Calculated properties

According to r2SCAN+rVV10, NbS2Cl2 (space group C2/m, #12) has a magnetic moment per atom of 0.00 Bohr magnetons per atom.

At the phonons alone in r2SCAN, at 300 K level, Nb4GeC2 (space group Cmcm, #63) shows an electron mean free path λ at room temperature (r2SCAN, with any SOC correction) of 4.1 nm and a r2SCAN electron-phonon resistivity at room temperature, SOC-corrected where applicable of 47.50 uOhm cm.

At the r2SCAN meta-GGA level, Ta2W (space group I4/mmm, #139) (no spin) shows a mass density of 17.57 g/cm³, an atomisation energy per atom of 8.00 eV/atom and a total density of states (TDOS) at EF of 0.893 per eV per atom.

At the HSE06 hybrid DFT level, SrZn7O8 (space group P3m1, #156) shows a BTE-calculated a-axis lattice thermal conductivity κL at room temperature at the HSE06 level of 9.72 W/m·K, a phononic thermal conductivity κph parallel to the crystallographic b axis at room temperature from the BTE at the HSE06 level of 9.72 W/m·K, a c-axis lattice thermal conductivity at room temperature from the Boltzmann transport equation with HSE06 of 9.66 W/m·K, a phonon mean-free-path at a normalised accumulated thermal conductivity of 0.5 at room temperature (Peierls–Boltzmann equation, HSE06) of 49.6 nm, an average lattice thermal conductivity without isotope scattering at room temperature from the Boltzmann transport equation using HSE06 of 10.08 W/m·K and a 4ph share of the total scattering rate of heat-carrying phonons at room temperature (HSE06 phonon BTE) of 8.0 %.

At the r2SCAN meta-GGA level, BaSrCeZrO6(1-12) (space group P-1, #2) shows an ionisation energy of 5.72 eV.

When CaMnO3 (Pnma) is measured, the thermal conductivity is 4.15 W/(m K) (295 K). At the Boltzmann equation in r2SCAN+U level, perovskite calcium manganese oxide (space group Pnma, #62) (remark: without scattering by spins) shows a r2SCAN+U Boltzmann-transport phonon thermal conductivity anisotropy factor (highest/lowest direction) at room temperature of 1.06, a κ_lat along the lowest-conductivity axis (T = 300 K, BTE, r²SCAN+U) of 8.45 W/m·K and an isotropically averaged lattice contribution to the thermal conductivity at room temperature (DFT+U, r2SCAN functional) of 8.77 W/m·K.

According to GGA-PBEsol, Ti2ZnIn(100) (space group P4/mmm, #123) has a specific surface energy of 1.68 J/m2.

At the r2SCAN meta-GGA level, Ba4HfO6 (space group R-3c, #167) shows a formation enthalpy of -3.12 eV/atom.

At the HSE06, of the electrons alone, at long wavelengths level, double perovskite Ca2ScNbO6 shows a birefringence magnitude of 0.016 and a real part of the refractive index of 2.048.

According to r2SCAN meta-GGA, Mn2CuAl3 (space group Cmmm, #65) has a mass density of 5.22 g/cm³, a formation energy ΔEcp relative to the most competing phases of 9 meV per atom, an atomisation energy per atom of 3.81 eV/atom and a total density of states (TDOS) at EF of 0.30 per eV per atom.

According to r2SCAN with the coupling to phonons, HfSb (space group Cmcm, #63) has an electronic specific heat coefficient γ calculated with r2SCAN of 3.82 mJ/(mol K²).

At the r2SCAN meta-GGA level, Hf2CoAl8 (space group P4/mmm, #123) shows an elastic shear modulus of 81 GPa and a Young modulus of 199 GPa.

According to r2SCAN meta-GGA, BaSr2Au2 (space group R-3, #148) has a bulk modulus of 29 GPa.

At the r2SCAN meta-GGA level, KMgAs (space group P4/nmm, #129) shows a κL along the highest-κ direction at room temperature (r2SCAN, BTE) of 5.76 W/m·K.

At the r2SCAN+rVV10 level, zinc oxysulphate (Zn3O(SO4)2) (space group P21/m, #11) shows a magnetic moment per atom of 0.00 Bohr magnetons per atom.

According to r2SCAN meta-GGA, the (0001) surface of ZnTi4N3 (space group P63/mmc) has a specific surface energy of 1.91 J/m2.

According to r2SCAN meta-GGA, Hf4MoIr3(116) (space group I4/mmm, #139) has a specific surface energy of 2.34 J/m2.

In the lab, BaCu2SnSe4 (Ama2) shows a volume of 26.37 Å³/atom (298 K, diffraction). At the r2SCAN, at 300 K with vibrations level, BCTSe (BaCu2SnSe4) (space group Ama2, #40) shows a vibrationally corrected r²SCAN volume at room temperature of 27.10 Å^3/atom.

Experimentally, MoF6 (Pnma) has a density of 3.519 g/cm³ (orthorhombic, 77.16 K). At the r2SCAN+rVV10 level, molybdenum(VI) fluoride (MoF6) (space group Pnma, #62) shows a mass density of 3.72 g/cm³, a formation energy ΔEcp relative to the most competing phases of -379 meV per atom and an atomisation energy per atom of 4.32 eV/atom.

According to G0W0@r2SCAN, with spin-orbit coupling where it matters, at 300 K, ZnGa2GeN4 (space group I-42m, #121) has a p-type DOS effective mass md* at the G₀W₀ level of 1.15 m_0.

At the r2SCAN meta-GGA level, Mo3N2(10-1) (space group C2/m, #12) shows a work function of 4.24 eV.

At the r2SCAN+rVV10 level, Pd8Te (space group I4/mmm, #139) shows an atomic volume of 15.3 Å^3/atom.

At the r2SCANh level, LiBi3O6 (space group R3, #146) shows a formation enthalpy of -1.23 eV/atom.

At the HSE06 hybrid DFT level, Pd2Se3 (space group Pmmn, #59) shows a calculated band gap of 0.89 eV.